Q: What does DD-r²SCANH with spin-orbit coupling give for SrAs₂O₆ (P-31m)?
A: The Eg^dir − Eg (DD-r2SCANH) is 0.26 eV.

Q: What does r²SCAN+rVV10 give for La₂SbTe₃ (P-4m2)?
A: The volume per atom is 31.4 Å^3/atom.

Task: estimate the r²SCAN+rVV10 result for CrNi₂Te₃ (P2₁/m).
Answer: volume per atom 22.1 Å^3/atom

Q: What does PBE0 give for fergusonite NbLaO₄ (C2/c)?
A: The volume per atom is 13.9 Å^3/atom.
As measured, it has a volume of 13.95 Å³/atom (diffraction).

Task: estimate the r²SCAN result for Bi₂Mg₂Ba (P-3m1).
Answer: computed Eg 1.08 eV

Q: What does HSE give for AgCd2GaO4 (I-42m)?
A: The computed Eg is 1.08 eV.

Task: estimate the r²SCAN+rVV10 result for NiCaRa (P2₁/m) (remark: the magnetic order is undecided).
Answer: largest local moment 0.11 Bohr magnetons, spontaneous magnetization 0.01 T, unsigned degree of spin polarisation at EF 29 % and energetic preference for ferromagnetism over the lowest-lying alternative ordering 1 meV per magnetic atom

Task: estimate the r²SCAN result for OsSn₈Pt₇S₈ (P1).
Answer: calculated density 9.81 g/cm³, formation energy with respect to competing phases 62 meV/atom and E_coh per atom 4.62 eV atom⁻¹

Q: What does r²SCAN give for wurtzite-stannite Cu2CdGeS4 (Pmn21)?
A: The r2SCAN-calculated ε_inf is 7.52.

Task: estimate the r²SCAN result for Al₂Ba₂KF₁₁ (I4/mmm).
Answer: calculated density 3.85 g/cm³, formation energy with respect to competing phases 16 meV/atom and E_coh per atom 5.29 eV atom⁻¹

Q: What does r²SCAN give for MoTiB₂ (Amm2)?
A: The net magnetic moment μ is 0.00 μ_B/atom.

Q: What does r²SCAN give for Pt₃Pd (I4/mmm)?
A: The enthalpy of formation is -0.02 eV atom⁻¹.

Q: What does r²SCAN+rVV10 give for fcc Sr?
A: The enthalpy of formation is 0.00 eV atom⁻¹.

Task: estimate the band alignment (HSE06, as a correction to r²SCAN+rVV10) result for the (010) surface of Ba3HfTa4O15 (Pc) (remark: a learned potential puts a cut that couldn't be used 0.12 J/m² lower).
Answer: lower of the HSE06 electron and hole injection barriers from InP 1.16 eV, HSE06 valence band offset (hole barrier) from InP at the most stable surface 1.16 eV and HSE06 conduction band offset relative to InP for the most stable surface 1.26 eV

Q: What does HSE give for CaTl2P2 (P63/mmc)?
A: The net magnetic moment μ is 0.00 μ_B/atom.

Task: estimate the r²SCAN+U result for FePdF6 (R-3) (remark: the magnetic order is undecided).
Answer: largest local moment 3.99 Bohr magnetons and spontaneous magnetization 0.46 T

Task: estimate the r²SCAN+rVV10 result for Cs2Ba2(CO3)3 (I213).
Answer: enthalpy of formation -2.29 eV atom⁻¹

Task: estimate the r²SCAN result for Sc2ZnN (Cmcm).
Answer: enthalpy of formation -1.24 eV atom⁻¹

Q: What does r²SCAN+rVV10 give for zinc-blende GaSb (F-43m) (no spin)?
A: The volume per atom is 28.5 Å^3/atom.

Task: estimate the r²SCAN result for the (001) surface of CaSc2O4 (Pnma) (remark: on (001), O next to Sc, H to O and Sc).
Answer: H₂O dissociation barrier relative to the adsorbed molecule at the DFT level used 0.28 eV and transition state energy ETS of H₂O cleavage (this trial's XC functional) -0.51 eV

Q: What does r²SCAN give for a (0001)-oriented layered CoLiO₂ surface (R-3m) (no spin)?
A: The surface formation energy is 1.24 J/m^2.

Task: estimate the GGA-PBEsol result for hcp Hf.
Answer: enthalpy of formation 0.00 eV atom⁻¹

Task: estimate the a hydrogen-like model (on r²SCAN+rVV10's band mass) result for interstitial Au in HgCdSe2 (P-4m2) (remark: a hydrogen-like estimate).
Answer: EC − ED 0.00 eV and min(ET − EV, EC − ET) for the deepest defect level 0.00 eV

Task: estimate the r²SCAN result for BaCuScS3 (Cmcm).
Answer: r2SCAN-calculated ε_inf 6.87

Q: What does r²SCAN give for the (0001) facet of pyrophanite (TiMnO₃)?
A: The adsorption energy of intact H₂O (r²SCAN) is -0.84 eV.

Q: What does r²SCAN give for a (1 1 -3)-oriented Cu₅Pd₂ surface (C2/c)?
A: The surface formation energy is 1.63 J/m^2.

Task: estimate the r²SCAN result for Co₉SmSi₄ (I4/mcm).
Answer: bulk modulus K 199 GPa

Task: estimate the r²SCAN result for AlInMnSe₄ (I-4).
Answer: enthalpy of formation -0.90 eV atom⁻¹

Task: estimate the r²SCAN result for PtSr₂Te (Fm-3m).
Answer: calculated density 7.13 g/cm³, formation energy with respect to competing phases 268 meV/atom and E_coh per atom 4.08 eV atom⁻¹

Task: estimate the r²SCAN+rVV10 result for TaSn₈Hg₇Ag₁₆Se₃₂ (Cm).
Answer: enthalpy of formation -0.26 eV atom⁻¹

Q: What does r²SCAN give for a (1 1 0)-oriented InPdY₂ surface (Fm-3m) (slab: large)?
A: The ΔE_O* (r2SCAN) is -2.604 eV.

Q: What does r²SCAN give for ZrMnGe (Pnma)?
A: The calculated density is 7.08 g/cm³, the formation energy with respect to competing phases is 6 meV/atom, the E_coh per atom is 4.97 eV atom⁻¹ and the total DOS at the Fermi energy is 0.27 per eV per atom.